First-principles data

Al8 Mo3 (#12), W_Mo center (11-fold site), sublattice concentration 1/9
functional: HSE06
remark: doubtful: the average over energy may be far from the value at the Fermi level itself, and can even change the other way
electronic density of states near the Fermi level (within about 0.4 eV): 0.079 states/eV per atom

Hf1 Mo1 Se8 Sn2, Bi_Sn center in a sheet, sublattice concentration 1/6
functional: r²SCAN
average distance from the dopant site to its 6 nearest neighbors: 2.883 Å

tetragonal KMnF3 (#140), Cr_Mn center, sublattice concentration 1/8
functional: HSEsol
remark: doubtful
calculated largest gap near E_F: 3.280 eV

Ga1 Ni1 Ru2 Sc4 (#166), Pb_Ga center, sublattice concentration 1/4
functional: r²SCAN
electronic density of states near the Fermi level (within about 0.4 eV): 0.509 states/eV per atom

NiAs-type AuSn
functional: PBEsol
calculated energy gap: 0.00 eV
experiment: band gap 0 eV (B8_1, a metal, no gap)

Ca2Ir3PdGe4 (P-4m2), neutral Ge interstitial, 30-atom cell
functional: HSE12s
electronic density of states near the Fermi level (within about 0.4 eV): 0.385 states/eV per atom

Cs2 F6 Na1 Ti1 (#225)
functional: PBEsol
cell volume per atom: 16.6 Å^3/atom
experiment: Cs2 F6 Na1 Ti1 (P-3m1): volume 17.47 Å³/atom (diffraction)

Cd1 Sb4 Sn2 Zn1 (#82)
functional: MACE-MPA-0 (machine-learned potential)
speed of sound (shear waves, polycrystal): 1.535 km s⁻¹
elastic-constant Debye temperature T_D: 158.7 K